Formula & Symmetry & System & Theory & Remark & Result & experimental value \\
\hline
yttrium iridium oxide Y$_{6}$IrO$_{12}$ & R$\bar{3}$, No. 148 & +4.5% uniaxial strain along [0001], other dimensions held & HSE06 & - & calculated VBM–CBM gap 2.12 eV & - \\
Mn$_{2}$CoCd intermetallic & F$\bar{4}$3m, No. 216 & - & HSE12 & not the ground state & magnetic moment per atom 2.59 μB per atom & - \\
Ru3Ni5 & Cmmm & - & SevenNet-l3i5 (machine-learned potential) & - & wavenumber of the lowest-lying optical phonon at the Brillouin zone centre (negative if imaginary) 105.0 1/cm & - \\
GeH$_{3}$Cl (germyl chloride) & Cmc2$_{1}$, No. 36 & +2% biaxial strain in the (001) plane & HSE06+D3 & - & effective mass of electrons 0.59 m0 & - \\
CuBaPSe$_{4}$ & I$\bar{4}$, No. 82 & - & LAK & doubtful: it includes the strain energy of another functional's geometry & heat of formation -0.78 eV per atom & - \\
lithium nickel bromide Li$_{2}$NiBr$_{5}$ & Cm, No. 8 & - & PBEsol & - & magnetic moment per atom 0.00 μB per atom & - \\
cadmium aluminum boride CdAl$_{2}$B$_{6}$ & P6/mmm, No. 191 & - & r2SCAN & - & bulk modulus B$_{0}$ 182 GPa & - \\
GaS (gallium(II) sulfide) & P$\bar{3}$m1, No. 164 & - & HSE06+D3 & - & density 3.873 g/cc; mean nearest-neighbour (NN) spacing 2.327 angstrom; a-axis length 3.587 angstrom; c lattice constant 7.833 angstrom; mean first-shell distance at the Ga site 2.327 angstrom & GaS (hexagonal, P63/mmc): density 3.75 g/cm³ \\
cadmium lead telluride Cd$_{4}$PbTe$_{5}$ & R$\bar{3}$m, No. 166 & at 3 GPa & r2SCAN & - & atomic volume 27.8 Å³ per atom & - \\
beta-PbO & Pbcm & +1.6% uniaxial strain along [001] & LDA (VWN) & - & calculated minimum direct band gap 2.409 eV & unstrained PbO (P4/nmm): smallest direct gap 2.84 eV (300 K, optical absorption) \\
La$_{2}$Ni$_{3}$ intermetallic & P$\bar{3}$m1, No. 164 & - & HSE06 & - & calculated VBM–CBM gap 0.00 eV & - \\
CuSbAs & P213 & at 1 GPa & r2SCAN & - & a-axis length 6.159 angstrom; density 7.400 g/cc; mean nearest-neighbour (NN) spacing 2.529 angstrom; average of the 6 shortest interatomic distances from the Cu site 2.557 angstrom & - \\